Calculated properties

formula  space group  case  method  remark  result  measured
AlBAsSb(11-20) surface  R3m  7.8 Å film  DFT (PBE)  -  average nearest-neighbor distance ⟨d<sub>NN</sub>⟩ 2.278 Å; distance between the top and bottom atomic planes of the slab 7.152 Å; shortest nearest-neighbor distance 2.085 Å  -
TiCd  P4/nmm  (100) surface, 8.6 Å film  r2SCAN meta-GGA  -  mean density of states in a window of roughly ±0.2 eV centred on E<sub>F</sub> 0.933 states/eV per atom  -
WAlBi(100) surface  I4mm  5.3 Å film  DFT (PBE)  -  work function 3.9 eV  -
α-quartz SiO<sub>2</sub>(0001) surface  -  9.1 Å film  DFT (PBE)  doubtful: it includes the strain energy of another functional's geometry  surface formation energy 2.2 J/m2  SiO2 (quartz, P3121): mean surface energy 0.78 J/m² (powder)
Al<sub>3</sub>NP<sub>2</sub>  C222  C<sub>N</sub> center, 1 in 4  DFT (PBEsol)  -  lattice parameter a 5.030 Å; unit cell dimension b 15.37 Å; lattice constant c 5.150 Å; ⟨d⟩ from the doped site to its 4 NNs 1.973 Å; lattice volume change on a per-atom basis 0.927 %  -
Li5PCl2  P2/m  neutral Li vacancy (site 1 of 5), 32-atom cell  DFT (PBE)  -  mean outward relaxation of the nearest neighbours around the defect -0.101 Å; maximum host-atom displacement 0.344 Å  -
C15 ScAl<sub>2</sub>  Fd-3m  -  DFT-LDA  doubtful: it includes the strain energy of another functional's geometry  heat of formation -0.5 eV atom⁻¹  formation enthalpy -141.6 kJ/mol (reaction calorimetry)
CdZnSnGeO<sub>6</sub>  R3  Al<sub>Sn</sub> center, 1 in 4  HSE06 hybrid DFT  -  calculated widest gap in the density of states around E<sub>F</sub> 2.959 eV; calculated energy gap between occupied and unoccupied states 0.000 eV; total spin moment m<sub>s</sub> of the cell 1 μ_B; largest on-site spin moment 0.111 μ_B  -
TiZrO<sub>4</sub>  I4<sub>1</sub>/a  -  WC  -  heat of formation -3.4 eV atom⁻¹  TiZrO4 (alloy, Pbcn): formation enthalpy -2024 kJ/mol, or -3.497 eV/atom (298 K, oxide-melt solution calorimetry)
Ti<sub>2</sub>CN  R-3m  -  DFT (PBEsol)  -  heat of formation -1.5 eV atom⁻¹  -
Hf2Zr3N5  C2/m  C substituting for N (site 1 of 3), 10% C  DFT (PBE)  -  mean density of states in a window of roughly ±0.4 eV centred on E<sub>F</sub> 0.306 states/eV per atom  -
Cd<sub>4</sub>ZnTe<sub>5</sub>  Imm2  -  PET-MAD-S 1.6 (machine-learned potential)  without LO-TO splitting  top zone-centre optical mode 173 1/cm  -
WMo<sub>3</sub>Te<sub>8</sub>  P-6m2  V<sub>Te</sub> (q = 0) center (site 2 of 4), 36-atom cell, from the pure elements  rev-vdW-DF2  -  defect formation energy 2.3 eV  -
1H-CaAlSi(11-20) surface  -  4.2 Å film  DFT (PBE)  -  work function 3.8 eV  -
ZrTiVN<sub>3</sub>  P3m1  Zr<sub>V</sub> (q = 0) center, 24-atom cell, from the pure elements  DFT-LDA  doubtful: it includes the strain energy of another functional's geometry  defect formation energy -1.7 eV  -
Si2CGe  Pmm2  B substituting for Si (next to 2 Ge and 2 Si), 1 in 16  GFN1-xTB (tight binding)  -  mean density of states in a window of roughly ±0.4 eV centred on E<sub>F</sub> 0.173 states/eV per atom  -
CrPt3Se8  P2/m  sheet, 1 layer  DFT-LDA  -  work function 5.5 eV  -
FeCoNi  I4mm  -  DFT (PBEsol)  -  bulk modulus B 210 GPa  FeCoNi (alloy, Fm-3m): bulk modulus 177 GPa (from single-crystal sound velocities)
InI(001) surface  Cmcm  4.7 Å film  DFT (PBE)  -  ionization potential 5.3 eV  -
Li<sub>2</sub>VAlO<sub>4</sub>(100) surface  Pmmn  6.0 Å film  DFT (PBEsol)  -  ionization potential 2.6 eV  -
Nb<sub>2</sub>W<sub>3</sub>Mo<sub>2</sub>(100) surface  C2/m  9.9 Å film  DFT (PBEsol)  -  work function 3.9 eV  -
TeO<sub>3</sub>(100) surface  Pnma  7.9 Å film  DFT (PBE)  -  ionization potential 8.9 eV  -
TlAg3Se2  C2/m  -  DFT (PBE)  -  calculated band-gap energy 0.3 eV  -
FeBC(10-10) surface  P6<sub>3</sub>mc  4.7 Å film  DFT (PBE)  -  average nearest-neighbor distance ⟨d<sub>NN</sub>⟩ 1.686 Å; distance between the top and bottom atomic planes of the slab 3.124 Å; shortest nearest-neighbor distance 1.461 Å  -
CuPt-ordered GaAlAs<sub>2</sub>(11-20) surface  -  10.2 Å film  HSEsol  -  calculated E<sub>g</sub> (direct) 1.702 eV  -
In<sub>4</sub>Ga<sub>2</sub>TeSe<sub>5</sub>  Cm  2D sheet, 1 layer  PBE+D3(BJ)  -  ionization potential 5.5 eV  -
CsTlP<sub>2</sub>S<sub>6</sub>(100) surface  Imm2  10.6 Å film  DFT (PBE)  -  ionization potential 5.5 eV  -
HfZr<sub>3</sub>N<sub>4</sub>(11-20) surface  P-6m2  6.3 Å film  vdW-DF  -  work function 3.2 eV  -
Al2NP  P3m1  (11-20) surface, 8.7 Å film  PW91  -  EA 3.8 eV  -
Mg<sub>4</sub>CoO<sub>5</sub>  R-3m  N<sub>O</sub> center (site 1 of 3), 20% N  DFT (PBEsol)  -  lattice parameter a 2.937 Å; lattice constant c 36.03 Å; ⟨d⟩ from the doped site to its 6 NNs 2.048 Å; lattice volume change on a per-atom basis -3.018 %  -
C40 NbSi2  P6222  (0001) surface, 10.9 Å film  DFT (PBE)  doubtful: it includes the strain energy of another functional's geometry  surface formation energy 2.3 J/m2  -
Ca<sub>3</sub>PI<sub>3</sub>  Pm-3m  I<sub>P</sub> (q = 0) center, 28-atom cell, from the pure elements  DFT (PBE)  -  defect formation energy 0.0 eV  -